Calculated properties

Compound & Symmetry & Case & Method & Remark & Result & measured \\
\hline
β-strontium orthosilicate & P2$_{1}$/c & substitutional gallium on the silicon site (Ga$_{Si}$), 1 in 4 & DSH & - & calculated highest occupied to lowest unoccupied eigenvalue gap 4.597 eV; net spin magnetization integrated over the cell 1 μ_B; largest on-site spin moment 0.674 μ_B & - \\
Ir$_{4}$ScY$_{3}$(110) surface & P4/mmm & 9.3 Å film & r2SCAN & - & mean nearest-neighbour distance 2.808 angstrom; slab thickness between the outermost nuclei 7.459 angstrom; separation of the closest pair of atoms 2.657 angstrom & - \\
β-silicon carbide & - & substitutional oxygen on the carbon site (O$_{C}$), 1 in 27 & r2SCAN & - & unit-cell parameter a 4.354 angstrom; average distance from the dopant site to its 4 nearest neighbors 2.010 angstrom; atomic volume change ΔΩ/Ω$_{0}$ -0.156 % & - \\
PtPd5Ag4 & P4/mmm & - & GAM & - & average DOS within approximately ±0.4 eV of the Fermi level 0.792 states/eV per atom & - \\
chalcopyrite copper gallium telluride & I$\bar{4}$2d & substitutional cobalt on the copper site (Co$_{Cu}$), 1 in 8 & HSE06 & - & calculated highest occupied to lowest unoccupied eigenvalue gap 0.816 eV; net spin magnetization integrated over the cell 2 μ_B; largest on-site spin moment 1.890 μ_B & - \\
PtFeCaSr$_{3}$O$_{8}$ & Amm2 & - & PBEsol & - & magnetic moment 0.28 Bohr magnetons per atom & - \\
GaZn$_{2}$PN$_{4}$(100) surface & I$\bar{4}$ & 4.5 Å film & HSEsol & - & calculated smallest direct gap 2.152 eV & - \\
RbCO$_{2}$ & Pbam & neutral oxygen monovacancy (V$_{O}$) (site 1 of 2), 32-atom cell, from the pure elements & r2SCAN & - & ΔE$_{f}$ 5.25 eV & - \\
RuCo2Ni3Al6 & I4mm & neutral Al vacancy (site 3 of 3), 24-atom cell & r2SCAN & - & average outward displacement of the defect's nearest neighbors -0.024 angstrom; maximum host-atom displacement 0.087 angstrom & - \\
Sn$_{2}$V$_{2}$S$_{5}$Se$_{3}$ & Cm & - & HSE06+D3(BJ) & - & calculated E$_{gap}$ 0.00 eV & - \\
Sr$_{2}$ZnNBi & P2$_{1}$/m & substitutional selenium on the bismuth site (Se$_{Bi}$), 1 in 6 & r2SCAN+rVV10 & doubtful & net spin magnetization integrated over the cell 0.001 μ_B; largest on-site spin moment 0.002 μ_B & - \\
MnRb$_{2}$F$_{5}$ & P4/mmm & - & HSE06 & - & calculated highest occupied to lowest unoccupied eigenvalue gap 4.155 eV; largest on-site spin moment 3.461 μ_B & ordered moment = 3.3 μB (for Mn, neutron powder diffraction) \\
Ni$_{9}$Ca$_{2}$Sr & R$\bar{3}$m & - & r2SCAN & - & magnetic moment 0.24 Bohr magnetons per atom & - \\
Mg2Ga2Al3 & C2/m & - & PBEsol & - & formation energy -0.06 eV per atom & - \\
BiSnSbTe$_{4}$ & - & freestanding sheet & BLYP & - & electron affinity χ 4.04 eV & - \\
AgNiPt$_{2}$(11$\bar{2}$0) surface & R$\bar{3}$m & 8.2 Å film & BEEF-vdW & - & magnetic moment 0.37 Bohr magnetons per atom & - \\